According to HSE06 hybrid DFT, ordered In$_{0.2}$Al$_{0.8}$P$_{0.8}$Sb$_{0.2}$ (space group R3m) (ε_[11$\bar{2}$0] = +1.5%, uniaxial) has a calculated minimum vertical band gap of 1.332 eV.
According to DFT (PBEsol), GaInScN$_{3}$ (space group P3m1) (ε_[0001] = +0.75%, uniaxial) has a calculated minimum vertical band gap of 1.701 eV.
At the CAM-B3LYP level, ordered MgS$_{0.2}$Se$_{0.8}$ (space group I4/mmm) ((001) in-plane biaxial strain of +1.5%) (remark: doubtful: the k-mesh, or the interpolation on it, may be too coarse) shows a calculated minimum vertical band gap of 6.165 eV.
According to DFT-LDA, α-germanium monoselenide (ε$_{biax}$ = -1.5% in the (001) plane, all other strains zero) has a calculated minimum vertical band gap of 0.694 eV. When unstrained GeSe (Pnma) is measured, the smallest direct gap is 1.15 eV (single crystal, room-temperature absorption).